Simulation summary

Formula & Symmetry & Case & Functional & Remark & Calculated minimum direct energy gap [eV] & experimental value \\
\hline
ordered InTe$_{0.5}$Se$_{0.5}$ & P6$_{3}$mc & two-dimensional (2D) nanosheet, 2 layers & rev-vdW-DF2 & - & 0.761 & - \\
platinum(IV) sulfide (PtS$_{2}$) & P-3m1 & - & SCAN & - & 0.963 & - \\
BiSbS$_{3}$ & R3m & two-dimensional (2D) nanosheet, 3 layers & hybrid DFT (HSE06) & - & 0.911 & - \\
InB3P2Sb2 & R3m & (11-20) surface, 9.3 Å film & HSE03 & - & 1.046 & - \\
Hf$_{3}$SiO$_{8}$ & Cmmm & (100) facet, 9.9 Å film & PBE0@PBE & - & 4.463 & - \\
boron nitride (BN) & F-43m & (110) facet, 7.7 Å film & GLLB-SC & - & 5.562 & BN (hexagonal (layered), P63/mmc): smallest direct gap = 6.42 eV (film, 300 K, photocurrent excitation spectroscopy) \\
In$_{2}$GaN$_{3}$ & Cmc2$_{1}$ & - & PBE0@PBE & - & 1.712 & - \\
wurtzite cuprous chloride & P6$_{3}$mc & (10-10) facet, 9.9 Å film & vdW-DF & - & 1.411 & bulk CuCl (F-43m): band gap = 3.31 eV \\
hexagonal gallium(III) nitride & - & (10-10) facet, 11.0 Å film & DFT (PBEsol) & - & 1.605 & bulk GaN (P63mc): band gap = 3.39 eV (bulk) \\
Na2PS3 & C2/m & - & HSE06@PBE & - & 4.175 & - \\
ordered Cd$_{0.8}$Zn$_{0.2}$Te & R3m & - & hybrid DFT (HSE06) & - & 1.464 & Cd0.8Zn0.2Te (alloy, F-43m): optical gap = 1.57 eV (300 K, transmission cut-on energy, optical transmission) \\
HfZrSSe$_{3}$ & Pm & two-dimensional (2D) nanosheet, 1 layer & HSE06@PBE & - & 1.412 & - \\
InGaAlP$_{3}$ & P3m1 & - & PBE0@PBE & - & 2.459 & - \\
Rb$_{3}$BrI$_{2}$ & P4/mmm & (110) facet, 12.1 Å film & vdW-DF-C09 & - & 3.559 & - \\
HfSiTe$_{4}$ & Cmc2$_{1}$ & (110) facet, 11.4 Å film & hybrid DFT (HSE06) & - & 0.995 & - \\
wurtzite cadmium(II) sulfide & - & (11-20) facet, 6.3 Å film & PBE0@PBE & - & 3.616 & bulk CdS (wurtzite, P63mc): band gap = 2.42 eV (at Γ) \\
InGaAs2 & P3m1 & (11-20) surface, 6.3 Å film & DFT (PBE) & - & 1.239 & Ga0.5In0.5As (alloy, F-43m): band gap = 0.72 eV (polycrystal, 300 K, direct, n = 5e16 to 2.5e18 cm-3, photoconductivity) \\
2H-WSSe & - & - & r2SCAN+D3(BJ) & - & 1.767 & WSSe (alloy, P63/mmc): optical gap = 1.77 eV (1 layer, micro-photoluminescence peak) \\
cubic lead difluoride & - & (111) facet, 6.9 Å film & DFT (LDA) & - & 4.469 & bulk PbF2 (CaF2 type, Fm-3m): band gap = 5.0 eV (approximate) \\
InScAl$_{2}$O$_{6}$ & P2$_{1}$/c & (010) facet, 7.7 Å film & PBE0 & - & 3.821 & - \\
monoclinic HfO2 & P21/c & (010) surface, 7.8 Å film & DFT (LDA) & - & 2.230 & bulk HfO2 (monoclinic, P21/c): smallest direct gap = 5.61 eV (powder, 300 K, diffuse reflectance) \\
Ga3P2As & I-4m2 & (100) surface, 5.8 Å film & HSE06@PBE & - & 1.423 & - \\
rock salt magnesia & - & (001) facet, 8.4 Å film & DFT (PBE) & - & 3.657 & bulk MgO (Fm-3m): band gap = 7.7 eV (direct, optical) \\
AgCu2Cl3 & I-4m2 & - & hybrid DFT (HSE06) & - & 2.074 & - \\
Hg$_{2}$ZnTe$_{3}$ & Imm2 & (010) facet, 13.8 Å film & r2SCAN+rVV10 & - & 0.887 & - \\
ordered Hf$_{0.75}$Ti$_{0.25}$S$_{2}$ & P-3m1 & - & hybrid DFT (HSE06) & - & 1.247 & - \\
ordered Hg$_{0.5}$Zn$_{0.5}$Se & P3m1 & (11-20) facet, 4.1 Å film & DFT (PBEsol) & - & 1.979 & - \\
Ga2AlAsSb2 & Imm2 & (100) surface, 8.5 Å film & hybrid DFT (HSE06) & - & 1.216 & - \\
LuNiP & F-43m & (110) facet, 4.1 Å film & hybrid DFT (HSE06) & doubtful: the step to a band edge, which was taken from another method's bands, may not hold here & 0.689 & - \\
HgP$_{4}$ & P2$_{1}$/c & (010) facet, 10.4 Å film & r2SCAN+rVV10 & - & 0.687 & - \\
Al$_{4}$PAs$_{2}$Sb & - & (11-20)-oriented film, about 8 Å thick (on the ordered crystal's own axes), with N for the outermost Sb & DFT (PBE) & - & 1.301 & - \\
InS & P63/mmc & - & HSE06@PBE & - & 1.527 & InS (β, orthorhombic): smallest direct gap = 2.58 eV \\